Dy2O3 (Ia-3) | vdW-DF2 | lattice parameter a: 10.852 Å; vs lab value: a = 10.65 Å (D5_3 (bixbyite type), diffraction)
CaGa2O4 (Pna21) | PBE+D3 | lattice parameter a: 10.381 Å | b-axis lattice constant: 7.740 Å | lattice parameter c: 9.177 Å; vs lab value: a = 10.189, b = 7.725, c = 9.032 Å (diffraction, on the paper's own axes)
tetragonal CsAg5Te3 (P42/mnm) | vdW-DF2 | formation energy from the elements: -0.31 eV per atom
orthorhombic Re2P (Pnma) | HSE06, corrected for spin-orbit coupling | formation energy from the elements: -0.36 eV per atom